First-principles data

[r2SCAN] SrNi3Ge2 [P63/mmc, #194]: theoretical energy gap = 0.00 eV
[r2SCAN] Sr3YTi2O8 [P4mm]: average volume per atom = 13.3 A^3/atom
[r2SCAN+rVV10] Mn2CuGe [P4/nmm, #129]: ΔHf = -0.10 eV per atom
[HSE06] BaAgInP2 [I-4m2, #119]: theoretical smallest direct band-gap energy Eg,dir = 0.92 eV
[r2SCAN+U+rVV10] Tl5CrCl8 [Cmmm, #65]: ΔHf = -1.18 eV per atom
[r2SCAN] MnFeCo [Pnma]: magnetic moment = 2.65 Bohr magnetons per atom
[r2SCAN+U+rVV10] brannerite-type CuV2O6 [C2/m, #12]: ΔHf = -1.98 eV per atom
[r2SCAN+U] FeVMoO7 [P-1]: average volume per atom = 14.4 A^3/atom; vs observed: volume 14.30 Å³/atom (153 K, diffraction)
[r2SCAN] KInGeTe4 [I-4, #82]: magnetic moment = 0.00 Bohr magnetons per atom
[PBE] NaAlH4 [P3121, #152]: volumetric mass density = 0.82 g/cm³, decomposition energy (negative if stable) = 27 meV per atom, cohesive energy Ec = 2.37 eV per atom; vs observed: NaAlH4 (tetragonal, I41/a): density 1.28 g/cm³
[PBE] Ca2Cd3Pb [P63/mmc, #194]: ΔHf = -0.33 eV per atom
[r2SCAN+D4] monoclinic NO2: ΔHf = -0.21 eV per atom
[PBE] KMnGa2As [P4/nmm, #129]: ΔHf = -0.22 eV per atom
[r2SCAN+rVV10] K2PdBr5 [P4/mmm, #123]: average volume per atom = 31.6 A^3/atom
[r2SCAN+U] Co2(PO4)Cl [C2/c, #15]: average volume per atom = 13.1 A^3/atom; vs observed: volume 13.02 Å³/atom (diffraction)
[AFQMC on cohesion (with the RPA's size correction)] PbF4 [I4/mmm, #139]: cohesive energy from auxiliary-field quantum Monte Carlo = 3.37 eV per atom, correlation fraction of the cohesive energy (E_coh^corr/E_coh) = 45 %; vs observed: cohesive energy 3.02 eV per atom (heats of formation)